DFT results

NaTaO2 (space group P63/mmc); mTASK; mh* (harmonic average over directions) 0.692 m0
Si3Al5 (space group Cmmm); DFT (PBEsol) (remark: without LO-TO splitting); ω_max(Γ) 336 cm⁻¹
Sr3GeO5 (space group P-43m), P = 10 GPa; hybrid DFT (HSE06); volume per atom 15 Å³ per atom
SnAg2H6 (space group P-3m1); MACE-MPA-0 (machine-learned potential); formation energy per atom 0.4 eV per atom
Ga4InN5 (space group I-4m2); SOGGA11-X; calculated electronic band gap 4.1 eV [measured: In0.20Ga0.80N (alloy, P63mc): band gap 2.4 eV (film, 298 K, n-type, corrected for Fermi energy using interpolated electron mass, resonant Raman scattering)]
GeSiCSn (space group P3m1), P = 5 GPa; DFT (PBEsol); volume per atom 18 Å³ per atom
InSbSTe2 (space group C2/m); DFT (LDA); formation energy per atom -0.3 eV per atom
sodium lanthanum disulfide (space group R-3m); DFT (PBEsol); volumetric mass density 3.783 g/cc; nearest-neighbor distance averaged over all atoms 2.892 Å; lattice parameter along the a axis 4.187 Å; cell length c 19.60 Å; ⟨dNN⟩ (La site, 6-fold coordination) 2.864 Å
CdCu2SiO4 (space group C2/m); DFT (r2SCAN); effective mass of electrons 0.50 m0
HgCaBaF6 (space group Imm2); DFT (r2SCAN) (remark: without LO-TO splitting); ω_max(Γ) 361 cm⁻¹
GaAgFr2F6 (space group Fm-3m); PBEsol+SOC (remark: doubtful: it includes the strain energy of another functional's geometry); formation energy per atom -2.4 eV per atom
ScYB4 (space group Pmmm), 1:1 superlattice; vdW-DF2; volume per atom 11 Å³ per atom
Al2Ga3AsSb4 (space group R3m), -2.4% uniaxial deformation along [0001]; DFT (r2SCAN); lattice parameter along the a axis 4.312 Å; cell length c 51.27 Å; volumetric mass density 4.978 g/cc; nearest-neighbor distance averaged over all atoms 2.586 Å; shortest As–X distance (X in the first shell) 2.432 Å; longest As bond length in the first coordination shell 2.579 Å
LaAuS2 (space group Pmma); HISS; compression modulus 54 GPa
Cu2MgBa (space group C2/m); AM05; D(E) averaged from about 0.4 eV below to about 0.4 eV above EF 0.534 states/eV per atom
PdRuP (space group F-43m); DFT (LDA); volume per atom 14 Å³ per atom
ZrHf2SSe5 (space group P3m1); rVV10; mh* (harmonic average over directions) 0.263 m0; isotropic shear modulus μ (Hill approximation) 23.25 GPa; E_Hill 57.50 GPa; elastic stiffness coefficient c11 114.2 GPa; elastic stiffness coefficient c12 24.45 GPa
Al2GaIn2Sb5 (space group R3m), P = 0.5 GPa; DFT (r2SCAN); volume per atom 31 Å³ per atom
aluminium trichloride (space group R-3), P = 3 GPa; MACE-MPA-0+D3(BJ) (machine-learned potential); frequency of the lowest Γ-point optical mode (negative values denote imaginary frequencies) 121.4 cm⁻¹
AgCd3Nb3Ta3 (space group Amm2); DFT (r2SCAN); D(E) averaged from about 0.4 eV below to about 0.4 eV above EF 0.575 states/eV per atom; maximum phonon frequency at Γ (simulation cell) 209.1 cm⁻¹; Ta6Cd3Ag–Nb6Cd3Ag mixing energy (Amm2 endmembers as reference) -1.867 meV per atom
SnO (space group Pmn21), +0.75% shear strain between [100] and [010]; HLE16; calculated direct gap Eg,dir 2.867 eV [measured: unstrained SnO (P4/nmm): smallest direct gap 2.27 eV]
zircon-type lutetium vanadate (space group I41/amd), P = 6 GPa; DFT (r2SCAN); volume per atom 12 Å³ per atom [measured: LuVO4 (I41/amd) at ambient pressure: volume 12.80 Å³/atom (298 K, diffraction)]
In4N2PBi (space group P3m1); DFT (r2SCAN); formation energy per atom 0.1 eV per atom
B2 NiMn (space group Pm-3m), +4.5% uniaxial strain along [001], other dimensions held; DFT (r2SCAN); nearest-neighbor distance averaged over all atoms 2.569 Å; shortest Ni–X distance (X in the first shell) 2.569 Å; longest Ni bond length in the first coordination shell 2.569 Å